DFT results

Task: estimate the PET-OMat-S (machine-learned potential) result for KAg3ZrSe4 (P-43m, No. 215) (under uniaxial strain of +1.6% in the [110] direction).
Answer: strain-induced change in total energy 0.288 meV per atom and uniaxial stress (tension positive) 0.181 GPa

Task: estimate the PET-MAD-S 1.6 (machine-learned potential) result for Pt4AuCu (P4/mmm).
Answer: C44 45.68 GPa, isotropic Poisson ratio (VRH) 0.380, polycrystalline longitudinal elastic wave velocity v_l 3.745 km s⁻¹, S-wave velocity of the polycrystalline material 1.647 km s⁻¹ and θ_D^el 223.9 K

Task: estimate the MGGAC result for 6R-PbI2.
Answer: theoretical electronic band gap 3.11 eV
Measurements on PbI2 (P-3m1) find a band gap of 2.6 eV (300 K).

Task: estimate the PET-MAD-S 1.6+D3(BJ) (machine-learned potential) result for In6P4SbAs (Cm, No. 8).
Answer: incompressibility 61 GPa

Task: estimate the MACE-MPA-0 (machine-learned potential) result for BaLiSn (P6_3/mmc, No. 194) (remark: without LO-TO splitting).
Answer: top zone-centre optical mode 257 cm-1

Task: estimate the r2SCAN result for TaVMn (Imma).
Answer: average volume per atom 13.9 Å3/atom

Task: estimate the PBEsol result for Mg3Sc2Ru (P4/mmm) (remark: without LO-TO splitting).
Answer: top zone-centre optical mode 292 cm-1

Q: What does HSE06 give for moncheite (PtTe2)?
A: The average volume per atom is 25.2 Å3/atom.
Measurements on it find a volume of 24.43 Å³/atom (diffraction).

Q: What does r2SCAN give for Cs2Te (Pnma, No. 62)?
A: The average ε_∞ is 3.792 and the long-wavelength refractive index n_∞ averaged over polarisation directions is 1.947.

Q: What does PBEsol give for ordered LaSb0.75As0.25 (Pm-3m, No. 221)?
A: The ΔE_f is -1.29 eV atom⁻¹.

Task: estimate the PET-OMAD-S (machine-learned potential) result for CuVO3 (Cm).
Answer: average volume per atom 15.2 Å3/atom

Task: estimate the r2SCAN result for Hf2CN (Pmmn).
Answer: density of electronic states g(E) within roughly 0.2 eV on either side of the Fermi level 0.182 states/eV per atom

Task: estimate the r2SCAN result for RbBiSeTe (R3m, No. 160).
Answer: ΔE_f -0.81 eV atom⁻¹

Task: estimate the PBEsol result for Na2HgSiS2Se2 (C2).
Answer: lowest ω_opt(Γ) (< 0 if imaginary) 47.34 cm-1, average ε_∞ 6.450 and long-wavelength refractive index n_∞ averaged over polarisation directions 2.540

Task: estimate the PBEsol result for AgInSiSe4 (I-4) (remark: without LO-TO splitting).
Answer: top zone-centre optical mode 407 cm-1

Q: What does HSE06 give for AgAlCl3Br (P1, No. 1)?
A: The theoretical electronic band gap is 4.94 eV.